Compound, Space group, System, Method, Remark, Result, experiment
HfBe, "Cmmm, #65", -, r²SCAN, doubtful: it includes the strain energy of another functional's geometry, energy of mixing from Be and Hf in the P63/mmc structure -113.9 meV/atom, -
cubic lanthanum dihydride, -, -, GGA-PBEsol, -, energy of formation -0.7 eV/atom, formation enthalpy -207.5 kJ/mol
TaVN2, P-6m2, -, GGA-PBEsol, -, density 11.41 g/cm³; mean distance to the nearest neighbour 2.101 Å; lattice constant a 2.864 Å; lattice constant c 5.323 Å; mean distance from the Ta site to its 6 nearest neighbours 2.168 Å, -
NbWMoNi, "F-43m, #216", -, LDA, -, lowest optical phonon at the zone centre (negative if imaginary) 127.0 cm⁻¹, -
D022 vanadium trialuminide, "I4/mmm, #139", uniaxial strain ε = -0.8% along [110], MACE-MPA-0 (machine-learned potential), without LO-TO splitting, top optical phonon 343 cm-1, -
AuIn2, Fm-3m, +1% uniaxial strain along [001], r²SCAN, -, "density of states within about 0.2 eV of the Fermi level 0.329 states/eV per atom; mean Fermi velocity 12.11 10⁵ m/s; energy relative to the unstrained cell 0.013 meV/atom; uniaxial stress, positive in tension 0.257 GPa", -
diamond (carbon), -, "uniaxial ε_[001] = +1.6%, ε⊥ = 0", PET-OMAD-S (machine-learned potential), -, lowest optical phonon at the zone centre (negative if imaginary) 1253 cm⁻¹, -
Ti3Mo3Al2, "R32, #155", -, r²SCAN, -, bulk modulus 168 GPa, -
antifluorite Na2S, Fm-3m, +3% biaxial strain in the (110) plane, PBE0@PBE, -, calculated smallest direct gap 3.959 eV, -
AgZnP, "F-43m, #216", -, r²SCAN, -, density of states within about 0.2 eV of the Fermi level 0.041 states/eV per atom, -
RuWMo2, "Fm-3m, #225", -, GGA-PBE, -, energy of formation 0.2 eV/atom, -
Al3S2, "R32, #155", -, SevenNet-l3i5 (machine-learned potential), -, volume 24 Å³/atom, -
baddeleyite-type hafnium oxide, -, -, GGA-PBEsol, without LO-TO splitting, top optical phonon 768 cm-1, highest zone-centre phonon 773 cm⁻¹ (Raman scattering)
GaAlN2, P4/mmm, -, HSE06@PBE, -, calculated band gap 2.4 eV, -
CaC2, I4/mmm, -, SCAN, -, calculated band gap 1.6 eV, -
MgZnO2, R3m, +1.5% biaxial strain in the (0001) plane, GGA-PBEsol, -, lowest optical phonon at the zone centre (negative if imaginary) 120.0 cm⁻¹, -
wurtzite mercury sulfide, -, -, HSE06, -, calculated band gap 0.5 eV, HgS (phase not stated): band gap 2.0 eV (pigment vermilion)
wurtzite ZnS, P63mc, +2.25% biaxial strain in the (0001) plane, PBEsol on HSE06 bands+SOC, -, "electron mobility at 300 K (mean over directions) 413.5 cm²/(V s); electron mobility at 300 K (in the strained plane, on average) 415.8 cm²/(V s); electron mobility at 300 K (normal to the strained plane) 408.7 cm²/(V s); hole mobility at 300 K (mean over directions) 54.66 cm²/(V s); hole mobility at 300 K (in the strained plane, on average) 34.18 cm²/(V s); hole mobility at 300 K (normal to the strained plane) 95.61 cm²/(V s)", "unstrained ZnS (phase not stated): electron mobility 180 cm²/(V s) (300 K, high purity); unstrained ZnS (β, zincblende, F-43m): hole mobility 10 cm²/(V s)"
In2AlN3, "P3m1, #156", -, GGA-PBEsol, -, density 6.003 g/cm³; mean distance to the nearest neighbour 2.017 Å; lattice constant a 3.377 Å; lattice constant c 8.366 Å; mean distance from the In site to its 4 nearest neighbours 2.128 Å, -
AgGaTe2 (silver gallium telluride), "I-42d, #122", -, LAK, doubtful: it includes the strain energy of another functional's geometry, energy of formation -0.3 eV/atom, "formation enthalpy -140.2 kJ/mol, or -0.3633 eV/atom"
A7 antimony, -, -, LDA, -, volume 29 Å³/atom, volume 30.14 Å³/atom (diffraction)
zinc-blende silicon carbide, -, +3% biaxial strain parallel to (110), revPBE+D3, -, "hole mass (harmonic mean over directions) 0.504 m_e; energy relative to the unstrained cell 31.76 meV/atom; mean in-plane stress, positive in tension 15.24 GPa", "unstrained SiC (3C, F-43m): hole mass 0.45 m_e"
cristobalite-type boron arsenate, -, -, r²SCAN, doubtful, hole mass (harmonic mean over directions) 2.132 m_e, -
hafnium indium carbide MAX phase, "P63/mmc, #194", -, GGA-PBEsol, -, density 11.66 g/cm³; mean distance to the nearest neighbour 2.468 Å; lattice constant a 3.289 Å; lattice constant c 14.71 Å; mean distance from the Hf site to its 3 nearest neighbours 2.253 Å, "density 11.57 g/cm³ (theoretical density from lattice parameters), a = 3.31 Å (powder, X-ray diffraction)"